Simulation summary

crystal & symmetry & system & method & remark & result & observed \\
\hline
ilmenite-type MgGeO3 & - & - & MACE-MPA-0 (machine-learned potential) & - & cell volume per atom 10.1 Å3/atom & volume = 9.67 Å³/atom (diffraction) \\
SnGeS2 & - & two-dimensional structure & rev-vdW-DF2 & - & calculated band gap Eg 1.01 eV & - \\
AlNi2As & Pmc21, No. 26 & - & MACE-MPA-0 (machine-learned potential) & - & cell volume per atom 13.7 Å3/atom & - \\
ZrS2 & - & As_S defect in a sheet, in-plane strain εxx = εyy = +1%, 12.5% As & HSE06 & doubtful: the k-mesh, or the interpolation on it, may be too coarse & calculated width of the largest electronic gap close to EF 1.174 eV & - \\
SrSbBr(100) slab & Fdd2, No. 43 & t_film = 4.9 Å & PBE0@PBE & doubtful: the cells may differ in a second way, such as a distortion that only some of them made, so their differences needn't come from the stated change & calculated min. direct gap 1.512 eV & - \\
Sn8CuAu(010) slab & C222, No. 21 & t_film = 11.6 Å & r²SCAN & - & D(E) averaged from about 0.2 eV below to about 0.2 eV above EF 0.454 states/eV per atom & - \\
SiGeO4 & Cmmm & - & r²SCAN & - & arithmetic mean of the Voigt and Reuss shear moduli 183.2 GPa; Hill-averaged Young's modulus 451.9 GPa & - \\
scotlandite (PbSO3) & - & (010) slab, t_film = 8.0 Å & MS2 & - & ionization potential (IP) 6.13 eV & - \\
WC-type TaC & P-6m2 & (11-20) surface, 6.0 Å film & PBEsol & - & nearest-neighbor distance averaged over all atoms 2.109 Å; z_max − z_min of the slab's atomic positions 4.325 Å; minimum distance between any two atoms 2.037 Å & - \\
ZrVS8 & P422 & - & SevenNet-l3i5 (machine-learned potential) & - & bulk modulus B 52 GPa & - \\
Ni2HfSi2 & I4/mmm, No. 139 & - & PET-OMat-S (machine-learned potential) & - & cell volume per atom 13.5 Å3/atom & - \\
L12 PtFe3 & - & Co_Fe defect, 8.33% Co substitution & PBE & - & D(E) averaged from about 0.4 eV below to about 0.4 eV above EF 1.044 states/eV per atom; spin polarization near the Fermi level -52.61 %; net magnetic moment of the simulation cell (spin only) 33.28 Bohr magnetons; largest local magnetic moment (spin contribution) 2.763 Bohr magnetons & - \\
CdZnHg4Te6 & C2, No. 5 & - & PBEsol & - & directionally averaged hole effective mass (harmonic mean) 0.431 m_0; energy of mixing ΔE_mix (reference states: Hg2ZnTe3 and Hg2CdTe3, both in space group C2) 0.104 meV/atom & - \\
In2PSb & P3m1, No. 156 & neutral v_In defect (next to 1 P and 3 Sb), supercell size: 36 atoms & r²SCAN & doubtful & D(E) averaged from about 0.4 eV below to about 0.4 eV above EF 0.192 states/eV per atom & - \\
Sn3SSe5 & Cm, No. 8 & two-dimensional structure, 4 layers thick & PBEsol+D3 & - & calculated band gap Eg 0.68 eV & bulk Sn3SSe5 (alloy, P-3m1): optical gap = 1.41 eV (300 K, piezoreflectance) \\
InBP2(11-20) slab & R3m, No. 160 & t_film = 7.4 Å & MACE-MPA-0 (machine-learned potential) & - & surface energy per unit area 0.05 J/m2 & - \\
PbCa2F6(10-10) slab & P-3m1, No. 164 & t_film = 7.0 Å & PBE & - & nearest-neighbor distance averaged over all atoms 2.259 Å; z_max − z_min of the slab's atomic positions 5.913 Å; minimum distance between any two atoms 2.114 Å & - \\
GaAl4P2Sb3 & R3m & (11-20) surface, 8.3 Å film & PBEsol & - & surface energy per unit area 0.58 J/m2 & - \\
AgMg & Pm-3m, No. 221 & - & LDA & - & D(E) averaged from about 0.2 eV below to about 0.2 eV above EF 0.272 states/eV per atom; average electron speed at the Fermi level 12.84 10⁵ m/s & - \\
zinc-blende GaN & - & Eu_Ga defect, sublattice concentration 1/16 & PBE & - & largest local magnetic moment (spin contribution) 6.054 Bohr magnetons & - \\
In2TeSe & R3m, No. 160 & - & PBE+D3(BJ) & - & formation energy -0.36 eV/atom & - \\
ZnBe3S2Te2(11-20) slab & R3m, No. 160 & t_film = 5.8 Å & HSE06 & - & electron affinity χ 3.78 eV & - \\
Al2GaIn2P5(010) slab & Cm, No. 8 & t_film = 4.0 Å & HSE06@PBE & - & calculated min. direct gap 2.859 eV & - \\
AlGaNP(11-20) slab & P3m1, No. 156 & t_film = 8.7 Å & optB86b-vdW & - & electron affinity χ 4.42 eV & - \\
BaZn2P2 & I4/mmm & (100) surface, 5.9 Å film & AM05 & doubtful: the gap is so narrow that the bands may be crossed or inverted & calculated min. direct gap 0.104 eV & - \\
Ca4I5Br3 & Cm, No. 8 & - & PBEsol & doubtful & directionally averaged hole effective mass (harmonic mean) 1.124 m_0 & - \\
Rh & Fm-3m & - & LDA & - & D(E) averaged from about 0.4 eV below to about 0.4 eV above EF 1.339 states/eV per atom & - \\
ScLi & P4/mmm, No. 123 & - & PET-OMat-S (machine-learned potential) & doubtful: the cell and its end members may not have kept one structure & mixing enthalpy (reference states: Sc and Li, both in space group Fm-3m) 215.3 meV/atom & - \\
BiSbSTe2 & R3m, No. 160 & - & PBE+D3(BJ) & - & directionally averaged hole effective mass (harmonic mean) 0.157 m_0 & - \\
Hf4As2O4BrCl & P1, No. 1 & - & PBE & - & formation energy -2.18 eV/atom & - \\
NiCoTiSi2(100) slab & I-4m2, No. 119 & t_film = 5.4 Å & PBE & - & WF 4.57 eV & - \\
CoPtNi2Si4 & P21/m & - & r2SCAN+rVV10 & - & D(E) averaged from about 0.4 eV below to about 0.4 eV above EF 0.265 states/eV per atom & - \\